formula & symmetry & system & method & remark & result & experimental value \\
\hline
GaAlP2 & R3m & (11-20) surface, 5.8 Å film & PBE & - & ionization energy 5.47 eV & - \\
silicon diphosphide & Pbam, #55 & nanosheet, thickness of 2 layers & PBE+D3(BJ) & - & mean NN distance 2.259 Å; geometric thickness (center to center of the outermost atoms) 12.58 Å; mean interlayer d-spacing 6.908 Å & - \\
Rh$_3$Ti & Pm$\bar{3}$m, #221 & neutral Rh-on-Ti antisite defect, 32-atom supercell & r2SCAN & - & avg. 1NN radial relaxation around the defect (+ outward, − inward) -0.019 Å; maximum change in position of a host atom 0.019 Å & - \\
Al$_6$As$_2$P$_3$Sb & C2, #5 & - & LAK & doubtful: it includes the strain energy of another functional's geometry & formation energy per atom -0.57 eV per atom & - \\
NbO$_3$S$_5$TaW$_2$ & Cm, #8 & - & r2SCAN & - & V/N 16.2 A^3/atom & - \\
HfZrC2 & R-3m & neutral Zr vacancy, 28-atom cell, from the pure elements & LDA & doubtful: it includes the strain energy of another functional's geometry & defect formation enthalpy ΔH$_f$ 9.91 eV & - \\
Ga$_3$N$_2$P & Cmc2$_1$, #36 & - & HSE06@PBE & - & theoretical VBM–CBM gap 2.62 eV & - \\
CoFe & Cmmm & (010) surface, 4.0 Å film & PBE & - & surface formation energy 2.20 J/m2 & - \\
TiSnSe2Te2 & Pm & - & LDA & doubtful & N(E) within ~0.2 eV of E$_F$ 0.372 states/eV per atom & - \\
MoN$_2$V (10$\bar{1}$0) surface & P$\bar{3}$m1, #164 & 9.6 Å thick film & LDA & doubtful: it includes the strain energy of another functional's geometry & surface formation energy 2.52 J/m2 & - \\
ordered Ge$_{0.8}$Si$_{0.2}$ & I$\bar{4}$m2, #119 & Al atom occupying a Ge lattice site (site 2 of 5), x_Al = 12.5% & r2SCAN & - & theoretical largest E$_g$ near the Fermi energy 0.207 eV; theoretical HOMO-LUMO energy gap ΔE$_{HL}$ 0.000 eV & undoped Ge0.8Si0.2 (diamond, random alloy, Fd-3m): band gap 0.85 eV (300 K) \\
TiSiC2 & P63mc & (11-20) surface, 6.4 Å film & PW91 & - & ionization energy 4.19 eV & - \\